* B20 manganese monosilicide in P213, under biaxial strain of +0.75% in the (001) plane: r2SCAN meta-GGA lowest zone-centre optic mode frequency (negative when imaginary) 188.8 cm⁻¹
* Nb3S10V in Pm: DFT-LDA (remark: doubtful: it includes the strain energy of another functional's geometry) ΔHf -0.92 eV per atom
* IrGaS in Pmn21: DD-PBE0 computed minimum direct band gap 1.191 eV
* Pt3S3SeTe2 in P3m1, under biaxial strain of -2.4% in the (0001) plane: optB88-vdW DOS within ~0.2 eV of EF 0.287 states/eV per atom
* MoSi2-type Ti2Zn: DFT (PBEsol) room-temperature resistivity 48.8 uOhm cm
* CdGa2Zr in P4/mmm: r2SCAN meta-GGA volume per atom 18.2 Å^3/atom
* Ag2MgSe4Sn in I-42m, under biaxial strain of -0.5% in the (100) plane: AM05 strain energy per atom 0.179 meV atom⁻¹, ⟨σ∥⟩ (tension positive) -0.195 GPa
* Ba6O8Ti in Fm-3m: HSEsol computed E_gap 3.32 eV
* Co2Fe3 in C2/m, +2.4% biaxial strain in the (001) plane, other dimensions held: DFT (PBEsol) magnetic moment 2.27 μ_B/atom
* Ga2LaSc in P4/mmm: DFT-LDA DOS within ~0.2 eV of EF 0.592 states/eV per atom, ⟨vF⟩ 3.674 10⁵ m/s
* Au3In3Pd2 in P-62m: r2SCAN meta-GGA DOS within ~0.2 eV of EF 0.224 states/eV per atom
* CoPTa2 in Amm2: PBEsol+DMFT largest screened d-shell local moment in the paramagnetic phase 0.179 μ_B, highest instantaneous on-site magnetic moment of the d electrons 1.399 μ_B, QP mass enhancement 1.152
* PdSe2 in Pbca: DFT (PBEsol) lattice parameter along the a axis 6.139 angstrom, cell parameter along the b axis 6.151 angstrom, c-axis length 6.165 angstrom, mass density 7.542 g/cm^3, average nearest-neighbor distance ⟨dNN⟩ 2.487 angstrom, shortest Pd nearest-neighbour distance 2.567 angstrom; vs lab value: a = 5.72, b = 5.8, c = 7.67 Å (diffraction, on the paper's own axes), density 6.77 g/cm³ (distorted pyrite-type orthorhombic)
* Sc3In3GaN7 in R3m: DFT-LDA computed minimum direct band gap 0.754 eV
* CaS2 (calcium disulfide) in I4/mcm: DFT (PBEsol) hole conductivity effective mass (directional harmonic mean) 0.431 m₀, G_Hill 38.58 GPa, VRH Young's modulus 95.76 GPa, elastic constant C11 106.4 GPa, elastic constant C12 68.18 GPa
* Mo2IrAl9 in P312: AM05 ΔHf -0.28 eV per atom
* Al6NbNi4W in C2/m: r2SCAN meta-GGA average distance from the Ni site to its 12 nearest neighbors 2.647 angstrom
* Al2In2Sc3Zr in I4mm: WC DOS within ~0.4 eV of EF 0.841 states/eV per atom
* Ga4Ti2Zr in I4/mmm: HSE06 hybrid DFT (remark: doubtful: it includes the strain energy of another functional's geometry) ΔHf -0.59 eV per atom
* HfGeO4 (hafnium germanate) in I-4m2: revTPSS hole conductivity effective mass (directional harmonic mean) 3.381 m₀
* BaP4Pt2 in Immm: DFT (PBEsol) lowest zone-centre optic mode frequency (negative when imaginary) 55.41 cm⁻¹, λ 0.271, electron mean free path λ (300 K) 13.74 nm
* RbCdCl3 (rubidium cadmium chloride) in P63/mmc, under biaxial strain of -0.75% in the (10-10) plane: HSE06 hybrid DFT computed minimum direct band gap 4.918 eV, strain energy per atom 0.339 meV atom⁻¹, ⟨σ∥⟩ (tension positive) -0.249 GPa
* Lu2O7Zr2 in C2/m: TASK (remark: doubtful) electron effective mass 1.88 m₀
* antiperovskite InLa3O in Pm-3m, +1.5% uniaxial strain parallel to [110]: r2SCAN meta-GGA (remark: without LO-TO splitting) maximum zone-center phonon frequency (no LO-TO splitting) 333 cm⁻¹
* BCaPd3 in P4mm, [001]–[110] shear strain: +4.5%: r2SCAN+SOC DOS within ~0.2 eV of EF 0.347 states/eV per atom, strain energy per atom 1.281 meV atom⁻¹, σ_shear 0.580 GPa
* CaCsI4Rb in I4mm: DFT-LDA (remark: without LO-TO splitting) maximum zone-center phonon frequency (no LO-TO splitting) 221 cm⁻¹
* OZnZr3 in Pm-3m: r2SCAN+rVV10 DOS within ~0.4 eV of EF 0.890 states/eV per atom
* As6Ga7Sb in R3m: DFT (PBEsol) lowest zone-centre optic mode frequency (negative when imaginary) 31.26 cm⁻¹, directionally averaged lattice thermal conductivity κL at 300 K 20.32 W/m·K, 300 K lattice thermal conductivity (LTC) transverse to the c axis 22.62 W/m·K, phonon thermal conductivity along the c-axis at 300 K 15.71 W/m·K, average lattice thermal conductivity of the isotopically pure crystal at 300 K 20.67 W/m·K
* Ca2Pd3Cu in R-3m, on the lattice of Ca2Pd3Ag: r2SCAN meta-GGA room-temperature resistivity 11.8 uOhm cm
* ZnMoO4 in I41/a, at 8 GPa: HSE06 hybrid DFT computed minimum direct band gap 3.247 eV; vs lab value: ZnMoO4 (P2/c): optical gap 3.17 eV (at an unstated temperature, by optical absorption, on a powder of microcrystals)
* LiScPtSn in F-43m, +1% biaxial strain in the (001) plane: DFT (PBEsol) strain energy per atom 1.498 meV atom⁻¹, ⟨σ∥⟩ (tension positive) 1.471 GPa
* CuPt5 in P-62m: WC DOS within ~0.2 eV of EF 1.577 states/eV per atom